Simulation summary

With vdW-DF-cx, we obtain for Al$_3$BN$_2$P$_2$ in P$\bar{4}$m2, tetragonal a calculated smallest direct gap of 0.480 eV. In the lab, Ga2Se3 (α, sphalerite, F-43m) shows a smallest direct gap of 2.1 eV. Calculations on Ga2Se3 in I41md with DFT-LDA yield a calculated smallest direct gap of 1.678 eV. Experiment gives unstrained SrO (NaCl structure, Fm-3m) a smallest direct gap of 5.79 eV (2 K, at X). Calculations on rock-salt SrO in Fm-3m (-2.4% biaxial strain in the (110) plane) with HSE12s yield a calculated smallest direct gap of 4.993 eV. Calculations on Zn$_3$SnSe$_2$STe in Cm, monoclinic with TPSSh yield a calculated smallest direct gap of 2.095 eV. With DFT (PBEsol), we obtain for Hg$_3$SSe$_2$ in C2/c, monoclinic a calculated smallest direct gap of 0.944 eV. With DFT (PBEsol), we obtain for Cs2AuCl in Cmcm (+2.4% biaxial strain in the (001) plane) a calculated smallest direct gap of 0.373 eV. With HSE03, we obtain for cesium tantalate in Cmmm, orthorhombic a calculated smallest direct gap of 3.446 eV. As measured, ZnTe (P63mc) has a band gap of 2.3 eV (nanostructure, micro-photoluminescence of single nanowires at room temperature). Calculations on wurtzite zinc telluride in P6$_3$mc, hexagonal (+2.25% shear strain between [1-100] and [11-20]) with M08-SO yield a calculated smallest direct gap of 3.656 eV. With DFT (PBEsol), we obtain for ScAgSe2 in R3m (+3% uniaxial strain along [0001]) a calculated smallest direct gap of 1.036 eV. Calculations on CdSr$_2$AsSb in Cmc2$_1$, orthorhombic (+1.5% biaxial strain in the (010) plane, other dimensions held) with HSE06 hybrid DFT yield a calculated smallest direct gap of 0.904 eV, an energy relative to the unstrained cell of 4.213 meV/atom and a mean in-plane stress, positive in tension of 1.377 GPa. With HSE06 hybrid DFT, we obtain for La$_4$S$_2$TeSeH$_4$ in C2/m, monoclinic (+2.4% biaxial strain in the (001) plane, other dimensions held) a calculated smallest direct gap of 2.911 eV. Calculations on Zn$_3$Hg$_2$Se$_4$Te in R3m, rhombohedral (+1% biaxial strain in the (0001) plane) with HSE06 hybrid DFT yield a calculated smallest direct gap of 0.673 eV, an energy relative to the unstrained cell of 1.616 meV/atom and a mean in-plane stress, positive in tension of 0.959 GPa. With HSE06 hybrid DFT, we obtain for Al$_6$PAs$_5$ in P3m1, trigonal (on the lattice of Ga6PAs5) a calculated smallest direct gap of 2.602 eV. With r2SCAN+D3(BJ)+SOC, we obtain for pyrochlore lutetium titanate a calculated smallest direct gap of 3.110 eV. Calculations on MgB$_2$C$_2$ in Pnnm, orthorhombic (at 20 GPa) with HSE06 hybrid DFT yield a calculated smallest direct gap of 2.514 eV. Calculations on InHgPSe in R3m, rhombohedral with QSGW yield a calculated smallest direct gap of 0.825 eV. With HSE06 hybrid DFT, we obtain for In2Ga4NP4As in P1 a calculated smallest direct gap of 1.058 eV. With r2SCANh, we obtain for PbLaO$_2$Br in I4mm, tetragonal (+2% biaxial strain in the (001) plane) a calculated smallest direct gap of 4.128 eV. Calculations on TaNaLi$_2$S$_4$ in P$\bar{4}$2m, tetragonal (+3% biaxial strain in the (001) plane) with evGW@r2SCAN yield a calculated smallest direct gap of 6.780 eV. With HSE06 hybrid DFT, we obtain for AgSr$_2$LiO$_4$ in P4/mmm, tetragonal (+3% uniaxial strain along [001], other dimensions held) a calculated smallest direct gap of 2.466 eV, an energy relative to the unstrained cell of 6.297 meV/atom and a uniaxial stress, positive in tension of 4.768 GPa. Calculations on ordered Cd$_{0.75}$Zn$_{0.25}$Te in P$\bar{4}$m2, tetragonal with DFT-LDA yield a calculated smallest direct gap of 0.691 eV. Calculations on ordered Sn$_{0.5}$Si$_{0.5}$O$_2$ in Cmmm, orthorhombic (-4.5% biaxial strain in the (001) plane) with DFT (PBEsol) yield a calculated smallest direct gap of 2.872 eV. In the lab, MgTi2O5 (Cmcm) shows a band gap of 3.6 eV (298 K). With HSE06 hybrid DFT, we obtain for magnesium dititanate in Cmcm, orthorhombic a calculated smallest direct gap of 4.705 eV. Calculations on Sn3S5Se in P31m (+1.5% biaxial strain in the (0001) plane) with r2SCAN+D3(BJ) yield a calculated smallest direct gap of 1.704 eV.